Calculated properties

SevenNet-l3i5 (machine-learned potential) gives FeIr₂Ni (P6̄m2, hexagonal) (remark: without LO-TO splitting) a highest zone-center phonon frequency of 401 cm⁻¹. PET-OMAD-S (machine-learned potential) predicts that CuRh₂N₂Cl₂ (R3m, rhombohedral) (remark: without LO-TO splitting) has a highest zone-center phonon frequency of 688 cm⁻¹. RPBE gives AuZn (Pm-3m) (on the lattice of CuZn) (remark: without LO-TO splitting) a highest zone-center phonon frequency of 212 cm⁻¹. Measurements on Na2CO3 (C2/m) find a highest zone-centre phonon of 1425 cm⁻¹ (film, 80 K, infrared absorption). GGA-PBE predicts that Na2CO3 (C2/m) (+2.4% biaxial strain in the (001) plane) (remark: without LO-TO splitting) has a highest zone-center phonon frequency of 1387 cm⁻¹. MACE-MPA-0 (machine-learned potential) predicts that Al₂NP (P3m1, trigonal) (remark: without LO-TO splitting) has a highest zone-center phonon frequency of 642 cm⁻¹. PET-OMat-S (machine-learned potential) gives HgZnTe₂ (P4̄m2, tetragonal) (remark: without LO-TO splitting) a highest zone-center phonon frequency of 159 cm⁻¹. PET-OMAD-S (machine-learned potential) predicts that Sn₃STe₂ (P3̄m1, trigonal) (remark: without LO-TO splitting) has a highest zone-center phonon frequency of 172 cm⁻¹. GGA-PBEsol predicts that Sr₂HfZrO₆ (I4/m, tetragonal) (remark: without LO-TO splitting) has a highest zone-center phonon frequency of 813 cm⁻¹. Measurements on Si (P63/mmc) find a highest zone-centre phonon of 516 cm⁻¹ (4-layer polytype, powder, Raman at room temperature). PET-MAD-S 1.6 (machine-learned potential) predicts that 2H-silicon (remark: without LO-TO splitting) has a highest zone-center phonon frequency of 508 cm⁻¹. GGA-PBE predicts that Al₃NAs₂ (I4̄m2, tetragonal) (remark: without LO-TO splitting) has a highest zone-center phonon frequency of 481 cm⁻¹. WC gives SnSiO₄ (Cmmm, orthorhombic) (remark: without LO-TO splitting) a highest zone-center phonon frequency of 820 cm⁻¹. GGA-PBEsol gives AgPbAs (P42/mmc) (remark: without LO-TO splitting) a highest zone-center phonon frequency of 283 cm⁻¹. PBE+D3(BJ) gives indium oxybromide (Pmmn, orthorhombic) (remark: without LO-TO splitting) a highest zone-center phonon frequency of 599 cm⁻¹. SevenNet-0 (machine-learned potential) gives YSc₂B₂N₅ (Immm, orthorhombic) (remark: without LO-TO splitting) a highest zone-center phonon frequency of 813 cm⁻¹. PET-OMat-S (machine-learned potential) predicts that Sb₃Ga₂PAs₄ (R3m, rhombohedral) (remark: doubtful: the cells may differ in a second way, such as a distortion that only some of them made, so their differences needn't come from the stated change; without LO-TO splitting) has a highest zone-center phonon frequency of 256 cm⁻¹. PW91 predicts that CoPt (Pm3̄m, cubic) (remark: without LO-TO splitting) has a highest zone-center phonon frequency of 191 cm⁻¹.